{"compound": "Cd3MgLiP3", "space_group": "Cm", "method": "HSE06", "computed band gap [eV]": 1.21}
{"compound": "LaTiTaO6", "space_group": "P321", "method": "DD-r²SCANH with spin-orbit coupling", "computed band gap [eV]": 5.22}
{"compound": "Ba4BiNTe", "space_group": "I4mm", "method": "HSE06", "computed band gap [eV]": 1.03}
{"compound": "VBi2KO6", "space_group": "P1", "system": "NM calculation", "method": "r2SCAN", "computed band gap [eV]": 2.18}
{"compound": "In2Mg3N4", "space_group": "P-3m1", "method": "DD-RSH-CAM with spin-orbit coupling", "computed band gap [eV]": 1.35}
{"compound": "Lu2BaS4", "space_group": "P2/m", "method": "r2SCAN", "computed band gap [eV]": 1.76}
{"compound": "LuNaKF5", "space_group": "C2/m", "method": "HSE06", "computed band gap [eV]": 8.56}
{"compound": "Rb2Br3ClF2", "space_group": "P4mm", "method": "r2SCAN", "computed band gap [eV]": 1.96}
{"compound": "BiCH3Cl2", "space_group": "Cm", "method": "optB86b-vdW", "computed band gap [eV]": 2.22}
{"compound": "Ga3Rb", "space_group": "I-4m2", "method": "G0W0 with spin-orbit coupling", "computed band gap [eV]": 0.54}
{"compound": "CuAg2AsS4", "space_group": "I-4", "method": "HSE06", "computed band gap [eV]": 1.34}
{"compound": "scheelite-type PbWO4", "space_group": "I41/a", "observed": "optical gap = 3.8 eV (Urbach fit of room-temperature absorption edge)", "method": "evGW0", "computed band gap [eV]": 5.09}
{"compound": "GaHg2LiSe4", "space_group": "I-4", "method": "HSE06", "computed band gap [eV]": 1.53}
{"compound": "BiSmO2S", "space_group": "P3m1", "method": "HSE06", "remark": "4f levels left out", "computed band gap [eV]": 3.36}
{"compound": "Ti8MgCa7O24", "space_group": "R3", "method": "r2SCAN", "computed band gap [eV]": 3.32}
{"compound": "KP2N3F2", "space_group": "Pmn2_1", "method": "HSE06", "computed band gap [eV]": 6.33}
{"compound": "ordered Sr0.5Ca0.5TeO3", "space_group": "P2_1/c", "method": "DD-r²SCANH with spin-orbit coupling", "computed band gap [eV]": 5.87}
{"compound": "RbClF6", "space_group": "R-3", "method": "HSE06", "computed band gap [eV]": 4.59}
{"compound": "Na2AsH", "space_group": "Cmcm", "method": "G0W0 with spin-orbit coupling", "computed band gap [eV]": 2.44}
{"compound": "KNO2", "space_group": "Cm", "method": "r²SCAN+rVV10", "computed band gap [eV]": 2.94}
{"compound": "InSeI", "space_group": "Pnma", "method": "HSE06+D3", "computed band gap [eV]": 1.59}
{"compound": "Ti2Ca2P2H", "space_group": "I4/mmm", "method": "r²SCAN+rVV10", "computed band gap [eV]": 0.00}
{"compound": "K2Rb2I", "space_group": "P4/mmm", "method": "r²SCAN+rVV10", "computed band gap [eV]": 0.00}
{"compound": "KNO3", "space_group": "Pmmn", "method": "HSE06", "computed band gap [eV]": 5.14}